Computed values

CdZnSi2O6 [R3] (+3% uniaxial strain along [1-100]) was studied in HSE06@PBE, where its calculated minimum direct band gap equals 4.824 eV.

Within DFT (LDA), a two-dimensional structure of SnAs2Se2Te2 is found to have a calculated minimum direct band gap of 0.454 eV.

Within B3PW91, trigonal ScAlO3 [P3m1] (under an applied pressure of 10 GPa) is found to have a calculated minimum direct band gap of 6.110 eV.

When unstrained HfO2 (monoclinic, P21/c) is measured, the smallest direct gap is 5.61 eV (powder, 300 K, diffuse reflectance). rutile HfO2 ((001)-plane biaxial strain: +1.2%) was studied in HSE06@PBE, where its calculated minimum direct band gap equals 5.656 eV.